Calculated properties

1. ScInAlN3 (Imm2), -1.5% uniaxial strain along [001]: GGA-PBEsol volume per atom 10.7 A^3/atom
2. HgS (P6_3mc): r²SCAN volume per atom 26.2 A^3/atom [expt.: HgS (F-43m): volume 25.05 Å³/atom (diffraction)]
3. Li2ZnGeO4 (C2/m): HSE06@PBE calculated direct gap E_g,dir 4.827 eV
4. antifluorite Rb2O (Fm-3m): SevenNet-0 (machine-learned potential) lowest Γ-point phonon frequency excluding acoustic modes (imaginary reported as negative) 95.29 1/cm
5. NbW3 (P4/mmm), +3% shear strain between [100] and [001]: GGA-PBE electronic density of states near the Fermi level (within about 0.2 eV) 0.385 states/eV per atom, mean Fermi speed 7.978 10⁵ m/s
6. SnO (Cmc21), at 6 GPa: HSE06@PBE calculated direct gap E_g,dir 1.916 eV [expt.: SnO (P4/nmm) at ambient pressure: smallest direct gap 2.5 eV]
7. LiAuO (Fddd): GGA-PBE formation energy from the elements -0.92 eV/atom
8. Y2PTe2Se (P-3m1), on the lattice of Y2PTe2S: r²SCAN electronic density of states near the Fermi level (within about 0.2 eV) 1.053 states/eV per atom
9. Ca2SiO4 (P2_1/c): rigid-ion Morse (force field) Hill shear modulus 25.90 GPa, polycrystalline Young's modulus (Hill) 70.09 GPa, VRH Poisson's ratio 0.353, polycrystalline longitudinal sound velocity 6.195 km s⁻¹, polycrystalline shear wave velocity 2.953 km s⁻¹, θ_D from elastic constants 412.7 K [expt.: Ca2SiO4 (phase not stated): Young's modulus 140 GPa]
10. CsRbTeI6 (F-43m), +1.5% uniaxial strain along [001]: LDA strain-induced change in total energy 0.408 meV atom⁻¹, uniaxial stress (tension positive) 0.216 GPa
11. Zr4TaNbMo2N8 (Fmm2), +3% biaxial strain in the (001) plane, other dimensions held: GGA-PBE electronic density of states near the Fermi level (within about 0.4 eV) 0.365 states/eV per atom
12. NaBiSe2 (Imma): PET-OMat-S (machine-learned potential) bulk modulus B_0 35 GPa
13. ScLiSn (F-43m): r²SCAN electronic density of states near the Fermi level (within about 0.2 eV) 0.156 states/eV per atom, mean Fermi speed 4.038 10⁵ m/s
14. rock-salt ScAs, -1% biaxial strain in the (001) plane: PET-OMat-S (machine-learned potential) volume per atom 20.3 A^3/atom [expt.: unstrained ScAs (Fm-3m): volume 20.39 Å³/atom (diffraction)]
15. InAlGa2O6 (Cm), +1.2% uniaxial strain along [100]: SevenNet-l3i5 (machine-learned potential) volume per atom 11.8 A^3/atom
16. ordered Zr0.25Hf0.75O2 (C222): GGA-PBE conduction-band effective mass 0.63 m₀
17. CoFe (R-3m), started as CuPt type: GGA-PBEsol total magnetic moment per atom 2.06 μ_B/atom [expt.: CoFe (CsCl type (B2), Pm-3m): saturation moment per atom 2.35 μB (atomically ordered)]
18. Pt2Ge3 (Pnma), +1.6% uniaxial strain along [001]: GGA-PBEsol volume per atom 17.4 A^3/atom
19. FeCoNi (Imm2), -1% uniaxial strain along [100]: GGA-PBEsol total magnetic moment per atom 1.57 μ_B/atom [expt.: unstrained Fe0.3333Co0.3333Ni0.3333 (alloy, Fm-3m): saturation moment per atom 1.7 μB (5 K, SQUID magnetometry)]
20. BaCaHf2O6 (Pmm2): LDA volume per atom 13.6 A^3/atom
21. PdS (P4_2/mmc): GGA-PBE volume per atom 19.3 A^3/atom [expt.: PdS (P42/m): volume 17.08 Å³/atom (diffraction)]
22. LiAlGe (F-43m): MACE-MPA-0 (machine-learned potential) volume per atom 17.9 A^3/atom [expt.: volume 17.81 Å³/atom (293 K, diffraction)]
23. ZnHg3S3Te (Pmm2): MACE-MPA-0 (machine-learned potential) volume per atom 22.6 A^3/atom
24. MgZn2S3 (Cc), +5.4% shear strain between [001] and [010]: HSE06@PBE calculated band gap E_g 3.70 eV